DFT results

Compound; Space group; Case; Method; Result; measured
Sc3GeN3; P21/m, No. 11; -; r²SCAN; "shear modulus μ 65 GPa; modulus of elasticity 165 GPa"; -
Li2Be2O3; P43212, No. 96; point defect V_O; the study of a defect (r²SCAN, against HSE06's band edges); E_form (mid-gap Fermi level, growth conditions favoring the defect) 0.95 eV; -
KPtSi; P63/mmc, No. 194; -; r²SCAN; formation energy from the elements -0.47 eV/atom; -
Zn5TeS4; I-4; (312) surface; r²SCAN; γ_surf 0.46 J/m²; -
Tl2Ge4S5; P21/c; -; vdW-DF3-opt2; calculated VBM–CBM gap 0.42 eV; -
CsLaRu4As4; P4mm, No. 99; -; r²SCAN; mean atomic volume 22.0 Å³/atom; -
NiSi; Pmmn, No. 59; -; r²SCAN; incompressibility 186 GPa; bulk modulus 162 GPa (powder, 300 K, diamond anvil cell XRD to 44 GPa)
KSr7Bi3Te3; R3, No. 146; (4-3-11) face; r²SCAN+rVV10; γ_surf 0.62 J/m²; -
Ti2GaAl; P4/mmm; -; r²SCAN; "root mean square Fermi velocity 4.58 10⁵ m/s; plasma frequency along the a axis 5.12 eV; ω_p,b 5.12 eV; c-axis plasma frequency 4.34 eV"; -
Ni6Ir15Cu2Au4; C2/m, No. 12; (001) face, slab: large; r²SCAN; "ΔE_H* (r2SCAN) 0.17 eV; ΔE_O* (r2SCAN) 2.20 eV; r2SCAN adsorption energy of H relative to that of O -2.02 eV"; -
RbTh2(AsO4)3; C2/c, No. 15; -; G0W0 with the Bethe-Salpeter equation (from r²SCAN); calculated E_b of the optical-gap exciton 0.62 eV; -
LuScAl2O6; P21/m, No. 11; -; HSE06; ε_s 17.8; -